We ran MACE-MPA-0 (machine-learned potential) on orthorhombic Al$_2$ZrO$_5$ in Cmcm (-1% biaxial strain in the (001) plane) and found that its average volume per atom is 11.5 Å³ per atom.

We ran vdW-DF2 on Au5GeSb in P4/mmm and found that its average volume per atom is 23.1 Å³ per atom.

We ran optPBE-vdW on AsP3 in P-3m1 and found that its average volume per atom is 23.8 Å³ per atom.

We ran PBEsol on tetragonal Hf$_2$Nb$_2$Zn in I4/mmm and found that its average volume per atom is 18.3 Å³ per atom.

When In3RhGa2 in Immm is calculated with HSE06, the average volume per atom is 20.2 Å³ per atom.

We ran r2SCAN on V2MoPd in P4/nmm and found that its average volume per atom is 14.3 Å³ per atom.

When rhombohedral Mg$_2$CdZnO$_4$ in R$\bar{3}$m (+1% uniaxial strain along [0001]) is calculated with MACE-MPA-0 (machine-learned potential), the average volume per atom is 10.8 Å³ per atom.

We ran r2SCAN-L on La2PtAl3 in R-3m and found that its average volume per atom is 21.1 Å³ per atom.

When rhombohedral In$_2$HfN$_2$ in R$\bar{3}$m is calculated with HSE06+D3(BJ), the average volume per atom is 16.1 Å³ per atom.

When SrCaGe in F-43m is calculated with OFR2, the average volume per atom is 33.2 Å³ per atom. When SrCaGe (Pnma) is measured, the volume is 30.77 Å³/atom (diffraction).

We ran r2SCAN+rVV10 on TaNb2Sb3 in Imm2 and found that its average volume per atom is 21.0 Å³ per atom.

We ran HISS on orthorhombic MgRhCuIn in Pmmm and found that its average volume per atom is 15.7 Å³ per atom.

We ran PBEsol on tetragonal CsBaBr$_3$ in I4/mcm and found that its average volume per atom is 44.2 Å³ per atom.

We ran HSE06 on LaZnCd in P63/mmc and found that its average volume per atom is 25.3 Å³ per atom.

When trigonal Pb$_5$CdS$_5$Se in P3m1 is calculated with MACE-MPA-0 (machine-learned potential), the average volume per atom is 26.6 Å³ per atom.

We ran r2SCAN on rhombohedral Ga$_5$P$_2$As$_2$Sb in R3m and found that its average volume per atom is 22.9 Å³ per atom.